Calculated properties

## orthorhombic BaRh2Se4 (barium rhodium selenide) (space group Pmmn)
r2SCAN+rVV10 results
density: 6.22 g/cm³
energy above competing phases: 57 meV/atom
cohesive energy: 4.53 eV/atom

## orthorhombic TaMnSi (tantalum manganese silicide) (space group Pnma)
DFT (r2SCAN) results
formation energy: -0.6 eV/atom

## orthorhombic La2MgSi2 (lanthanum magnesium silicide) (space group Cmmm)
DFT (r2SCAN) results
density: 4.59 g/cm³
energy above competing phases: 78 meV/atom
cohesive energy: 4.43 eV/atom
states at Fermi level: 0.42 per eV per atom

## Sn5As6 (space group P-3m1)
DFT (r2SCAN) results
formation energy: 0.0 eV/atom

## Mg2AlGe2P5 (space group I-4)
DFT (r2SCAN) results
bulk modulus: 75 GPa

## monoclinic BiNbO4 (bismuth niobium oxide) (space group P2/c)
DFT (r2SCAN) results
magnetic moment: 0.0 μB/atom

## monoclinic Cu5Nb4O12 (copper niobium oxide) (space group C2/m)
DFT (r2SCAN) results
volume: 13 Å³/atom

## B2 HfCo (space group Pm-3m)
OFR2 results
remark: the magnetic order is undecided
largest atomic moment: 1.22 μB
magnetisation: 0.36 T
size of the spin polarisation at Fermi level: 64 %

## Sr16Ag2Zr3Ti11O48 (space group P1)
DFT (r2SCAN) results
holes' distance to the next band at their edge: 0.49 eV
holes' least distance to the next band, among the states near their edge: 0.28 eV
distance from the holes' edge to the other spin's: 0.00 eV

## orthorhombic Zr3GaBiN2 (zirconium gallium bismuth nitride) (space group Imm2)
DFT (r2SCAN) results
volume: 17 Å³/atom

## orthorhombic Ba4Al6O12(O2) (space group Cmc2_1)
hybrid DFT (HSE06) results
computed least direct gap: 3.19 eV

## danburite (CaSi2B2O8)
DFT (r2SCAN) results
volume: 10 Å³/atom
lab value: volume 10.45 Å³/atom (298 K, diffraction)